First-principles data

When Na₄UO₅ (I4/m) is calculated with r²SCAN+rVV10, the volume is 12.7 Å³/atom.
When Li₃Al₂ (R3̄m) is calculated with DFT-r2SCAN, the volume is 16.2 Å³/atom.
We ran DFT-r2SCAN on Zr5AgSb3 (P63/mcm) and found that its volume is 21.4 Å³/atom.
When orthorhombic perovskite scandium chromite is calculated with DFT-r2SCAN, the volume is 9.9 Å³/atom.
When sodium oxalate (P1̄) is calculated with DFT-HSE06, the volume is 12.3 Å³/atom. Experiment gives Na2C2O4 (P21/c) a volume of 11.92 Å³/atom (295 K, diffraction).
We ran DFT-PBE on NiMnTeO₆ (P312) and found that its volume is 10.8 Å³/atom.
We ran r²SCAN+U on manganese(III) oxide (Ibca) and found that its volume is 10.6 Å³/atom. As measured, Mn2O3 (Ia-3) has a volume of 10.44 Å³/atom (diffraction).
We ran DFT-r2SCAN on LiTlS (P4/nmm) and found that its volume is 22.2 Å³/atom.
We ran r²SCAN+U on MnVF6 (R-3) and found that its volume is 13.2 Å³/atom.
When KFe₂S₃ (Cmcm) is calculated with DFT-r2SCAN, the volume is 23.0 Å³/atom. Experimentally, it has a volume of 22.51 Å³/atom (diffraction).
We ran DFT-r2SCAN on NaAu2Sn2 (I4/mmm) and found that its volume is 25.1 Å³/atom.
We ran DFT-r2SCAN on KPd₂InTe₄ (I4̄2m) and found that its volume is 31.1 Å³/atom.